DFT results

Within r2SCAN+rVV10, stannite Cu2HgGeTe4 (I-42m) is found to have an energy of the cheapest swap of two unlike atoms of 0.25 eV. Within HSE06, GaSiTe (R-3m) is found to have a net magnetic moment of 0.0 μB/atom. Within PET-MAD, SiTa (Immm) (temperature: 1600) is found to have a difference between the largest and the smallest expansion along the cell's axes, from 300 K to 1600 K, in dynamics under a universal potential of 24.8 10⁻⁶/K. Rb7Na4La4AuF24 (P1) (no spin) was studied in r2SCAN+U, where its density equals 4.24 g/cm³. Within r²SCAN, O₈Sb₃Ta (Pc) is found to have a shear modulus of 70 GPa and a Young's modulus of 167 GPa. K₂LiNbO₄ (P2₁/c) was studied in HSE06, where its volume equals 18 Å³/atom. Vanadium-site hafnium in Ca₇N₉V₃ (P2₁/m) was studied in the study of a defect (r2SCAN, along one configuration coordinate), where its width of the defect's emission band at half its height, at 300 K equals 0.39 eV and its defect's Huang-Rhys factor equals 5.3. MgSe₂Tl₂ (R-3m) was studied in r2SCAN+rVV10, where its bulk modulus equals 27 GPa. AsHfV(114) surface (I4/mmm) was studied in r²SCAN, where its work function equals 3.9 eV. The dilute limit of Nb doping in NbNi₁₅Si₂₄ (P3m1) was studied in r²SCAN (remark: with the Nb on Si), where its heat of solution of the dopant equals 0.47 eV, its heat of solution of the dopant at saturation equals 1.89 eV, its change of volume by one atom of the dopant equals 6.2 Å³ and its binding energy of the dopant with a vacancy equals 0.11 eV. Al₂NdNi (Cmcm) was studied in r2SCAN, from the Fermi surface, where its mean plasma frequency equals 3.74 eV. Within r²SCAN, In₃Ni₂ (P-3m1) is found to have a density of 8.72 g/cm³, an energy above competing phases of -20 meV/atom, a cohesive energy of 3.52 eV/atom and a states at Fermi level of 0.31 per eV per atom. Within r²SCAN, CdCu₂GeSe₄ (Pmn2₁) is found to have a bulk modulus of 63 GPa. Within r²SCAN, CuNTi₂(10-10) surface (P6₃/mmc) is found to have a work function of 3.9 eV. NpTe₃ (Cmcm) was studied in r2SCAN+rVV10, where its formation energy equals -1.0 eV/atom. double perovskite Ba₂O₆UZn was studied in HSE06, where its calculated band gap equals 3.6 eV. GeSn₃ (P-4m2) was studied in r²SCAN, where its volume equals 32 Å³/atom. AuCu₇N₁₆P₈ (I-4) was studied in B3LYP, where its formation energy equals -0.1 eV/atom. SbTe₂(01-13) surface (P-3m1) was studied in r2SCAN+rVV10, where its surface energy equals 0.2 J/m2. O₆Sn₅ (P2₁/c) was studied in r2SCAN+rVV10, where its volume equals 17 Å³/atom. Within G₀W₀@r2SCAN, O₂SSc₂ (P6₃/mmc) is found to have a calculated band gap by G0W0 of 3.88 eV. Cu₅P₃Sr (Cmcm) was studied in r²SCAN, where its density equals 6.10 g/cm³, its energy above competing phases equals -4 meV/atom, its cohesive energy equals 3.91 eV/atom and its states at Fermi level equals 0.35 per eV per atom. Within r2SCAN+rVV10, the (011) surface of La5RhBi2 (Pnma) is found to have a work function of 3.0 eV. CeN₂Sr (R-3m) was studied in r²SCAN, where its density-of-states mass of the electrons equals 9.43 mₑ, its density-of-states mass of the holes equals 3.74 mₑ, its electrons' least distance to the next band, among the states near their edge equals 0.23 eV, its electron mass in the lightest direction equals 4.71 mₑ, its electron mass in the heaviest direction equals 11.8 mₑ and its distance from the electrons' edge to the other spin's equals 0.00 eV. Within PBEsol+U+V (U and V by linear response), Th2S3-type O₃Ti₂ (Pnma) (element: Ti) is found to have a largest moment of an atom by PBEsol+U+V of 0.00 μB. Within r²SCAN, H₃NiZr(041) surface (Cmcm) (spin-restricted) is found to have a work function of 4.2 eV. P₄W (C2/c) was studied in r²SCAN, where its density equals 6.28 g/cm³, its cohesive energy equals 4.60 eV/atom and its states at Fermi level equals 0.08 per eV per atom. Within r²SCAN, hexagonal Pd₂Si is found to have a volume of 14 Å³/atom. In the lab, it shows a volume of 13.94 Å³/atom (diffraction). AlGa₇N₈ (P3m1) was studied in r2SCAN+rVV10, where its shear modulus equals 116 GPa and its Young's modulus equals 291 GPa. Cu4SnP10 (R3m) was studied in the study of doping limits (r2SCAN, against HSE06's band edges), where its n-type doping limit below the conduction-band bottom equals -0.686 eV and its p-type doping limit above the valence-band top equals 0.10 eV. AgCuHgS₄Si (I-4) was studied in r2SCAN+rVV10, where its net magnetic moment equals 0.0 μB/atom. Within r2SCAN+rVV10, Ga₂Li₂S₃Te (C2) is found to have a net magnetic moment of 0.0 μB/atom.